Computed values

Within r²SCAN, Ag2Si4O9 (P1) is found to have a density of 3.41 g/cm³ and a cohesive energy of 5.73 eV/atom.
Within VASP (PBEsol with hybrid band edges), Si_(1−x)Ge_x (x = 10%) doped with 10^19.55 cm⁻³ Ga and grown at 900 °C is found to have a log10 of the holes per cm³ of 19.55, an acceptor level of 0.0396 eV and a supersaturation of -0.0410 eV.
ScBe3AlC3 (P21/m) was studied in r²SCAN, where its bulk modulus equals 185 GPa.
Cl–Si–O–Si(NH)(O)–Br dimers at +2% strain was studied in VASP (PBE, half hole), where its O 1s shift equals -0.58 eV and its Si 2p shift of the right atom equals 3.18 eV.
Pb3Bi (Pm-3m) was studied in r2SCAN+rVV10, where its calculated band gap equals 0.0 eV.
LiSiBO4 (C2221) was studied in r²SCAN, where its electronic permittivity by r2SCAN equals 2.60.
CsPt2Au (P63/mmc) was studied in r²SCAN, where its net moment equals 0.0 μB per atom.
Within r²SCAN, LaSm3Bi8O18 (P2) (remark: 4f levels left out) is found to have a calculated band gap of 1.2 eV.
C11H9O10 (P-3) (gap: G0W0, wavelength: 589, thickness: 500) was studied in r2SCAN with independent particles and G0W0's gap, at long wavelengths, where its long-wave refractive index by independent particles equals 1.44 and its long-wave birefringence by independent particles equals 0.050.
MoSBr (F-43m) was studied in HSE, where its calculated least direct gap equals 1.80 eV.
Within r²SCAN, LaNiGe2 (Cmcm) is found to have an energy of formation of -0.8 eV per atom.
LaBr2F (P63/mmc) was studied in a calculation of Ce³⁺'s light (PBEsol ΔSCF and a learned potential's force constants), where its width of each of Ce³⁺'s two emission bands at 300 K equals 164 meV.
aluminum-doped 4H-SiC with a doping concentration of 10^20.7 cm⁻³, grown at 2200 °C and anion share 0.8 was studied in VASP (PBEsol), where its log10 of the holes per cm³ equals 20.70, its acceptor level equals 0.160 eV, its log10 of the compensating charge per cm³ equals 17.86 and its supersaturation equals 0.0212 eV.
Within HSE (33% exact exchange) defect energies in mass action, SnS, doped with 10^18.25 cm⁻³ Na, grown at 300 °C with anion share 1 (remark: an upper limit) is found to have a log10 of the compensating charge per cm³ of 12.
Within r2SCAN+rVV10, Ba6PdPt2Te (C2/m) is found to have a density of 5.52 g/cm³ and a cohesive energy of 4.08 eV/atom.
Cs2CuAuS2 (C2/m) was studied in r2SCAN+rVV10, where its net moment equals 0.0 μB per atom.